How well do first-principles methods describe orthorhombic Tl3PbBr5?

Volume. Measurements give 33.08 Å³/atom (diffraction). Calculations give 32.26 Å³/atom with r2SCAN+rVV10.

Density. In the lab it is 6.8 g/cm³ (orthorhombic). Calculations give 6.98 g/cm³ with r2SCAN+rVV10.